DFT results

GeZnZr in Pnma
functional: DFT (r2SCAN)
volume: 17.1 Å³/atom

antiperovskite Mn3NZn
functional: DFT (r2SCAN)
volume: 12.2 Å³/atom
measured: volume 11.88 Å³/atom (diffraction)